formula; space group; case; theory; result; lab value
Ni5Co5Cu; No. 8; -; r2SCAN; net magnetic moment μ 1.1 μB per atom; -
Ag5SbS4; Cmc21; -; HSE06; "unit cell dimension a 7.777 Å; cell length b 12.53 Å; lattice constant c 8.998 Å"; a = 7.84, b = 12.47, c = 8.54 Å (diffraction, on the paper's own axes)
NbAu2; No. 191; substitutional Re on the Au site (ReAu), dopant: Re, 8.33%; r2SCAN; D(E) averaged from about 0.4 eV below to about 0.4 eV above EF 0.515 states/eV per atom; -
(0 1 0)-oriented Fe4ZnGa surface; No. 12; d_slab = 8.1 Å; PET-OMat-S (machine-learned potential); surface energy per unit area 1.9 J m-2; -
(0 1 0)-oriented Sr3Al2Ge2 surface; No. 71; d_slab = 4.8 Å; HISS; D(E) averaged from about 0.2 eV below to about 0.2 eV above EF 0.812 states/eV per atom; -
Sc3Te4; No. 65; substitutional Cl on the Te site (ClTe) (5-fold site), on 1 of 16 sublattice sites; HSE12s; D(E) averaged from about 0.4 eV below to about 0.4 eV above EF 0.349 states/eV per atom; -
Ga3AlSeTe5; No. 8; -; GAM; direction-averaged hole mass mh (harmonic mean) 0.742 m_0; -
rock-salt lead monotelluride; No. 225; substitutional P on the Pb site (PPb), on 1 of 16 sublattice sites; HSE06; "theoretical widest band gap in the vicinity of the Fermi level 1.268 eV; theoretical energy gap between occupied and unoccupied states 0.000 eV"; undoped PbTe (rock salt, Fm-3m): band gap = 0.31 eV (300 K)